Simulation summary

1. cubic Al1 Ga1 V6 (No. 200), superlattice, 1/1 stacking: r²SCAN (remark: doubtful) E_f -0.21 eV per atom
2. tetragonal Ga4 N2 P1 Sb1 (No. 82): HSE computed Eg 1.13 eV
3. MgSnO3 (Cmcm): GGA-PBEsol electron effective mass m* 0.24 m_e
4. TaNiPt (Amm2), 1 + 1 superlattice: MS2 near-Fermi-level density of states (DOS, window half-width ≈ 0.4 eV) 0.458 states/eV per atom
5. orthorhombic Hf1 In1 Mg1 Zr1 (No. 47), superlattice, 2/2 stacking: PET-OMAD-S (machine-learned potential) E_f -0.15 eV per atom
6. trigonal Br1 Cu1 I1 Na1 (No. 156): HSE E_f -1.03 eV per atom
7. tetragonal C1 Mg1 Zn1 (No. 123), superlattice, 2/2 stacking: PET-OMat-S (machine-learned potential) cell volume per atom 12.6 Å³/atom
8. monoclinic Hg2 Mg1 S1 Se4 Te1 Zn3 (No. 8), superlattice, 1/1 stacking: PET-OMAD-S (machine-learned potential) cell volume per atom 25.3 Å³/atom
9. LaYTa2O8 (P2/c), 2 + 2 superlattice: GGA-PBEsol electron effective mass m* 1.80 m_e
10. A15 Ta3Ge: r²SCAN cell volume per atom 17.1 Å³/atom
11. rhombohedral Ga1 In1 O2 (No. 166): SevenNet-l3i5 (machine-learned potential) E_f -1.21 eV per atom
12. orthorhombic Au5 Cr1 (No. 65): MS0 total magnetic moment per atom 0.73 μ_B/atom
13. orthorhombic B2 P1 Sb1 (No. 26): RPA@r2SCAN E_f -0.03 eV per atom
14. orthorhombic Mo1 Nb1 W6 (No. 47), superlattice, 1/1 stacking: GGA-PBEsol K0 298 GPa
15. MnB2 (P6/mmm): PBEsol+DMFT (remark: not the ground state) largest screened d-shell local moment in the paramagnetic phase 1.513 Bohr magnetons, max. instantaneous d moment 2.298 Bohr magnetons
16. trigonal As4 Hg1 Mg4 Zn1 (No. 156), superlattice, 1/1 stacking: GGA-PBEsol polycrystalline shear modulus in the Voigt-Reuss-Hill approximation 26.37 GPa, Young's modulus E in the Hill approximation 69.05 GPa, C11 104.1 GPa, C12 49.37 GPa, C13 34.22 GPa, C33 100.5 GPa
17. monoclinic Au3 Cu3 Pt2 (No. 10), superlattice, 1/1 stacking: OFR2 near-Fermi-level density of states (DOS, window half-width ≈ 0.4 eV) 0.371 states/eV per atom
18. tetragonal Au1 Ga1 Ni1 Pt1 (No. 129), superlattice, 1/1 stacking: LDA near-Fermi-level density of states (DOS, window half-width ≈ 0.4 eV) 0.644 states/eV per atom
19. BaCaAg4 (Pmma), 2 + 2 superlattice: r²SCAN average distance from Ca to its 12 nearest neighbors 3.362 Å
20. rhombohedral Au2 Ta3 W3 (No. 155), superlattice, 1/1 stacking: LDA+SOC near-Fermi-level density of states (DOS, window half-width ≈ 0.4 eV) 1.000 states/eV per atom
21. In1 Sb2 Te4, 2D slab, double layer, interlayer rotation 180°, Te over a subsurface Te site: r2SCAN+D3(BJ) cell length a 4.288 Å, mean nearest-neighbour distance 3.029 Å, geometric thickness (center to center of the outermost atoms) 24.95 Å, interlayer separation d (center to center) 13.95 Å
22. orthorhombic Cu2 Ta5 V5 (No. 47), superlattice, 1/1 stacking: HSE near-Fermi-level density of states (DOS, window half-width ≈ 0.4 eV) 0.922 states/eV per atom
23. tetragonal Ag1 Ba1 Bi2 Pd1 (No. 129): PET-MAD-S 1.6 (machine-learned potential) ω_max(Γ) of the simulation cell 146.1 cm-1
24. orthorhombic Ge1 Li4 Si1 Te6 (No. 25), superlattice, 2/2 stacking: HSE ρ_calc 4.159 g/cm3, mean nearest-neighbour distance 2.591 Å, cell length a 4.228 Å, b-axis lattice constant 13.11 Å, unit-cell edge length c 12.88 Å, average distance from Si to its 4 nearest neighbors 2.554 Å
25. BaCaSi4 (P6/mmm), 2 + 2 superlattice: GGA-PBEsol near-Fermi-level density of states (DOS, window half-width ≈ 0.4 eV) 0.488 states/eV per atom
26. hexagonal As2 Cu1 Na2 Ni1 (No. 187): GGA-PBEsol C33 40.32 GPa, C44 15.95 GPa, νH 0.299, polycrystalline longitudinal elastic wave velocity vl 4.214 km/s, shear sound speed (polycrystalline) 2.257 km/s, Debye characteristic temperature from elastic data 277.9 K
27. Mn2Ga2Se5, sheet, two layers, parallel, Se over a deeper Se: r2SCAN+rVV10 total magnetic moment per atom 1.11 μ_B/atom
28. A-type lutetium oxide (No. 164): HSE E_f -3.60 eV per atom [measured: Lu2O3 (C-type, Ia-3): formation enthalpy -1878 kJ/mol]
29. monoclinic Ir4 Sb4 Sc1 Ta2 Y1 (No. 4), superlattice, 2/2 stacking: PET-MAD-S 1.6 (machine-learned potential) E_f -0.83 eV per atom
30. L12-ordered CoPt3: GGA-PBEsol cell volume per atom 14.0 Å³/atom [measured: volume 14.06 Å³/atom (diffraction)]
31. marcasite osmium dinitride: HSE K0 408 GPa [measured: bulk modulus 358 GPa (synchrotron XRD in diamond-anvil cell)]
32. orthorhombic dinickel nitride (No. 58): GGA-PBEsol E_f 0.12 eV per atom